Calculated properties

Task: estimate the DFT (PBEsol) result for Ca2BaSeO6 in No. 148 (-1% biaxial strain parallel to (0001)) (remark: without LO-TO splitting).
Answer: highest optical phonon frequency at Γ 687 cm^-1

Task: estimate the PET-OMat-S (machine-learned potential) result for Pt2MgGa intermetallic in No. 123 (remark: without LO-TO splitting).
Answer: highest optical phonon frequency at Γ 271 cm^-1

Task: estimate the DFT (r2SCAN) result for GaAl2N3 in Immm (at 4 GPa) (remark: without LO-TO splitting).
Answer: highest optical phonon frequency at Γ 687 cm^-1

Task: estimate the DFT (PBEsol) result for indium(III) antimonide-IV in No. 63 (under uniaxial strain of +1.2% in the [100] direction) (remark: without LO-TO splitting).
Answer: highest optical phonon frequency at Γ 134 cm^-1
In the lab, unstrained InSb (F-43m) shows a highest zone-centre phonon of 184.8 cm⁻¹.